ordered Hf0.4Zr0.6S2 (C2/m) by GGA-PBEsol → calculated band gap 0.2 eV
In2GaPAs2 (P3m1), ε_[0001] = +3%, uniaxial by r²SCAN (remark: doubtful: the gap is so narrow that the bands may be crossed or inverted) → calculated band gap 0.1 eV
cubic barium fluoride (Fm-3m), ε_[111] = -0.8%, uniaxial by WC → calculated band gap 6.8 eV; vs lab value: unstrained BaF2 (Fm-3m): band gap = 10.59 eV
ordered Sn0.5Ge0.5S0.75Te0.25, sheet by HSE06@PBE → calculated band gap 0.6 eV
Sr2OI2 (Ibam), biaxial ε∥ = -0.5%, (100) plane by HSE06@PBE → calculated band gap 4.4 eV
CaMn2As2 (P-3m1), biaxial ε∥ = -2%, (0001) plane by GGA-PBE → calculated band gap 0.0 eV
Y2AuAlSe5 (P3m1) by LDA → calculated band gap 0.0 eV
Ta (Im-3m), +4.5% biaxial strain in the (110) plane, other dimensions held by TPSS → calculated band gap 0.0 eV; vs lab value: unstrained Ta (Im-3m): band gap = 0 eV (a metal, no gap)
ordered Cd0.75Zn0.25Se (P3m1), strained +1.5% in shear between [11-20] and [1-100] by GGA-PBEsol → calculated band gap 0.4 eV
InAlSb2 (P3m1) by PBE0@PBE → calculated band gap 1.4 eV
YTaO4 (P2/c) by LDA → calculated band gap 4.0 eV; vs lab value: optical gap = 5.1 eV (at an unstated temperature, from absorption and luminescence, on a powder)
BFO (R3c) by revPBE (remark: not the ground state) → calculated band gap 0.0 eV